Within DFT (r2SCAN), the orthorhombic ZrIrGa2 (010) surface [Cmcm] (9.7-Å-thick slab) is found to have a computed band gap of 0.00 eV.

A (10-10) film of BaCu2Al (about 7 Å thick (on the ordered crystal's own axes), with Au for the outermost Cu) was studied in HSE12s, where its computed band gap equals 0.00 eV.

The (010) surface of Ba2SrWO6 [C2/m] (12.0 Å film) was studied in DFT (r2SCAN), where its computed band gap equals 3.20 eV.

Within r2SCAN+rVV10, the (10-10) surface of Y3AsS2 [P-3m1] (6.8 Å film) is found to have a computed band gap of 0.00 eV.

the tetragonal BaNiAuP (100) surface [P4/nmm] (3.9-Å-thick slab) was studied in HISS, where its computed band gap equals 0.73 eV.

monoclinic Nb5Cu [P2/m] was studied in DFT (LDA), where its computed band gap equals 0.00 eV.

Within HLE17, orthorhombic Fr2NiH3F [Fmm2] is found to have a computed band gap of 2.15 eV.

Within DFT (LDA), the (101) surface of LaSc2In3 [P4/mmm] (10.3 Å film) is found to have a computed band gap of 0.00 eV.

the hexagonal RbAlPH (11-20) surface [P63mc] (4.0-Å-thick slab) was studied in hybrid DFT (HSE06), where its computed band gap equals 3.05 eV.

Within HISS, the face-centered cubic Ag (311) surface (8.6-Å-thick slab) is found to have a computed band gap of 0.00 eV. Experimentally, bulk Ag (Fm-3m) has a band gap of 0 eV (a metal, no gap).

the tetragonal TaMo6 (100) surface [I4/mmm] (6.3-Å-thick slab) was studied in DFT-PBEsol, where its computed band gap equals 0.00 eV.

tetragonal MgZr5Zn4 [P4/mmm] was studied in DFT (r2SCAN), where its computed band gap equals 0.00 eV.

the orthorhombic CoPSe (001) surface [Pbca] (11.1-Å-thick slab) was studied in DFT-PBEsol, where its computed band gap equals 0.26 eV.

Within hybrid DFT (HSE06), the tetragonal RuPtNi2Al4 (110) surface [P4mm] (8.5-Å-thick slab) is found to have a computed band gap of 0.00 eV.

Within hybrid DFT (HSE06), the tetragonal Ga4GeSb2Te (100) surface [I-42m] (12.1-Å-thick slab) is found to have a computed band gap of 0.88 eV.

the tetragonal Li2SnF6 (001) surface [P42/mnm] (4.6-Å-thick slab) was studied in hybrid DFT (HSE06), where its computed band gap equals 8.01 eV.